compound, space group, system, functional, result, experiment
Fe4GeN5, "I-4, #82", -, r²SCAN, magnetic moment per atom 0.00 μB per atom, -
Se11Br2, "C2, #5", -, r²SCAN+rVV10, crystallographic density Dx 4.69 g/cm3; formation energy ΔEcp relative to the most competing phases 14 meV per atom; crystal binding energy relative to isolated atoms 2.53 eV/atom, -
YNi4CuSi3, "Cmcm, #63", -, r²SCAN, crystallographic density Dx 6.40 g/cm3; crystal binding energy relative to isolated atoms 5.13 eV/atom; total density of states (TDOS) at EF 0.55 per eV per atom, -
K4BeN2, "R-3m, #166", -, HSE, magnetic moment per atom 0.00 μB per atom, -
Ag2HgSnS4, Pmn21, -, GGA-PBE, cell volume per atom 25.4 A^3/atom, -
Hf5Nb3Te4, "P4mm, #99", -, r²SCAN+rVV10, formation energy from the elements -0.55 eV/atom, -
K2CaTa2O7, "I4/mmm, #139", -, r²SCAN, cell volume per atom 14.1 A^3/atom, -
CsFeF4, "P4/mmm, #123", transition: Néel, "PBE force theorem, Monte Carlo", Néel temperature from the magnetic force theorem 481 K, CsFeF4 (α): Néel temperature 160 K (magnetic susceptibility)
TlMnF3, Pm-3m, -, HSE, magnetic moment per atom 0.00 μB per atom, -
rock-salt europium telluride, -, -, r²SCAN, magnetic moment per atom 3.50 μB per atom, -
Rb2HgZnF6, "Fm-3m, #225", -, PBE0, magnetic moment per atom 0.00 μB per atom, -
PbAs2O6, "P-31m, #162", -, r²SCAN+rVV10, formation energy from the elements -1.45 eV/atom, -
Ti12Os3As, "Pm-3m, #221", -, "the learned potential PET-MAD, at its own relaxed structure and not DFT's", equilibrium volume V0 from a machine-learned potential 15.69 A^3/atom; energy of formation ΔEf from a machine-learned interatomic potential -0.380 eV/atom; ΔE above competing phases (ML potential) 120 meV per atom, -
BaAlSi5O2N7, P1, -, r²SCAN, crystallographic density Dx 3.69 g/cm3; formation energy ΔEcp relative to the most competing phases -8 meV per atom; crystal binding energy relative to isolated atoms 6.04 eV/atom, -
Ba2CrOsO6, "P-6m2, #187", -, r²SCAN+U, cell volume per atom 13.6 A^3/atom, -
Ta2V3P, "P6_3/mmc, #194", -, r²SCAN, magnetic moment per atom 0.00 μB per atom, -
LiAs5O12, "Cm, #8", -, r²SCANh, cell volume per atom 10.9 A^3/atom, -
K3Mg2Cr2F12, "C2/c, #15", -, r²SCAN+U, cell volume per atom 13.4 A^3/atom, -
LuCo3Ni2, P6/mmm, "double counting: fixed, kelvin: 600", PBEsol+DMFT at 600 K with a fixed double counting, "proportion of states on the magnetic ions at the poorer edge of the DMFT band gap, defined as 0 if the gap is absent or set by a broad band 0.0 %; DMFT lasting moment m averaged over the Co sites 0.7 μB", -
Gd2MgZn, "Fm-3m, #225", -, r²SCAN, cell volume per atom 25.3 A^3/atom, -
Ba2SrAg3Sb3, "P6_322, #182", -, r²SCAN+rVV10, crystallographic density Dx 6.43 g/cm3; formation energy ΔEcp relative to the most competing phases 9 meV per atom; crystal binding energy relative to isolated atoms 3.60 eV/atom, -
PbCdOCl2, P21/c, -, r²SCAN, cell volume per atom 22.9 A^3/atom, -
silver pertechnetate (AgTcO4), "I-42m, #121", -, r²SCAN+rVV10, calculated volume deformation potential aV of the bandgap 2.96 eV; bandgap shift per unit pressure -72.6 meV per GPa; calculated derivative of the smallest direct bandgap with respect to ln V 2.96 eV, -
antiperovskite Mg3AsN, Pm-3m, -, "diffusion Monte Carlo on cohesion (with LDA's fixed nodes, against r²SCAN+rVV10)", DMC correction to E_coh -0.28 eV/atom, -
tin monoxide (SnO), "R-3, #148", -, optB86b-vdW, cell volume per atom 21.7 A^3/atom, "SnO (P4/nmm): volume 18.13 Å³/atom (296 K, diffraction)"
BaV(PO4)2, "C2/m, #12", -, r²SCAN+U, magnetic moment per atom 0.00 μB per atom, -
Sn3WO6, "C2/c, #15", -, r²SCAN+rVV10, crystallographic density Dx 6.50 g/cm3; formation energy ΔEcp relative to the most competing phases 35 meV per atom; crystal binding energy relative to isolated atoms 5.39 eV/atom, -
LiCuAl2Se4, "I-4, #82", -, HSE, formation energy from the elements -1.02 eV/atom, -
K2AgZnF6, "I4/m, #87", -, r²SCAN+rVV10, crystallographic density Dx 4.22 g/cm3; formation energy ΔEcp relative to the most competing phases 17 meV per atom; crystal binding energy relative to isolated atoms 3.66 eV/atom, -
YAlH3F9, "R3, #146", -, r²SCAN, crystallographic density Dx 2.89 g/cm3; formation energy ΔEcp relative to the most competing phases 61 meV per atom; crystal binding energy relative to isolated atoms 4.65 eV/atom, -
Ba2MnO3, "C2/c, #15", -, r²SCAN, cell volume per atom 17.4 A^3/atom, Ba2MnO3 (Cc): volume 17.88 Å³/atom (diffraction)
Zn2NI, "Pnma, #62", -, r²SCAN, formation energy from the elements -0.34 eV/atom, -